Computed values

hexagonal Sc4GeC2S (space group P-6m2, #187)
functional: DFT-r2SCAN
cell volume per atom: 16.1 Å^3/atom

tetragonal Sc2ZrPt9 (space group P4/mmm, #123)
functional: DFT-r2SCAN
cell volume per atom: 15.9 Å^3/atom

ScNiSn3 (space group Cmmm)
functional: DFT-r2SCAN
cell volume per atom: 22.2 Å^3/atom

monoclinic Na5YbNbP4 (space group Cc, #9)
functional: DFT-r2SCAN
cell volume per atom: 23.7 Å^3/atom

La3Al3Si (space group Imm2)
functional: DFT-r2SCAN
cell volume per atom: 27.1 Å^3/atom

triclinic CaV4O4(PO4)4 (space group P-1, #2)
functional: r2SCAN+U
cell volume per atom: 11.6 Å^3/atom

tetragonal CaV2Al4 (space group I4/mmm, #139)
functional: DFT-r2SCAN
cell volume per atom: 17.5 Å^3/atom

Sr2CeInS5 (space group Cmc21)
functional: r2SCAN+rVV10
cell volume per atom: 24.9 Å^3/atom

tetragonal SrAg2Zn4 (space group I4/mmm, #139)
functional: DFT-r2SCAN
cell volume per atom: 18.2 Å^3/atom

MnSiF6·6H2O (space group P-3)
functional: r2SCAN+U+rVV10
cell volume per atom: 9.7 Å^3/atom

monoclinic Ca3BiP (space group P2/m, #10)
functional: r2SCAN+rVV10
cell volume per atom: 30.3 Å^3/atom

CeNpS3 (space group Pnma)
functional: DFT-r2SCAN
cell volume per atom: 23.8 Å^3/atom

triclinic Ta3NbAu (space group P-1, #2)
functional: DFT-r2SCAN
cell volume per atom: 17.8 Å^3/atom

trigonal FePaTcO6 (space group P-31c, #163)
functional: r2SCAN+U
cell volume per atom: 12.0 Å^3/atom

tetragonal SrCa2AsCl3 (space group P4/mmm, #123)
functional: r2SCAN+rVV10
cell volume per atom: 28.5 Å^3/atom

orthorhombic BaSm2S4 (space group Pnma, #62)
functional: r2SCAN+rVV10
cell volume per atom: 26.5 Å^3/atom
lab value: volume 26.47 Å³/atom (diffraction)

Hf3Ag (space group Pm-3n)
functional: DFT-r2SCAN
cell volume per atom: 20.5 Å^3/atom

monoclinic K2AgLaCl6 (space group P2_1/c, #14)
functional: r2SCAN+rVV10
cell volume per atom: 28.5 Å^3/atom

triclinic Na3B7O12 (space group P-1, #2)
functional: DFT-r2SCAN
cell volume per atom: 10.6 Å^3/atom
lab value: volume 10.55 Å³/atom (diffraction)

tetragonal Au2Ga2Bi (space group I4/mmm, #139)
functional: DFT-r2SCAN
cell volume per atom: 20.3 Å^3/atom

tetragonal YPd14In (space group P4/mmm, #123)
functional: DFT-r2SCAN
cell volume per atom: 15.7 Å^3/atom

Rh3As2 (space group P-4m2)
functional: DFT-r2SCAN
cell volume per atom: 15.4 Å^3/atom

cubic MgCoRuSn (space group F-43m, #216)
functional: DFT-r2SCAN
cell volume per atom: 15.0 Å^3/atom

hexagonal Zr3Ni2In3 (space group P-62m, #189)
functional: DFT-r2SCAN
cell volume per atom: 19.1 Å^3/atom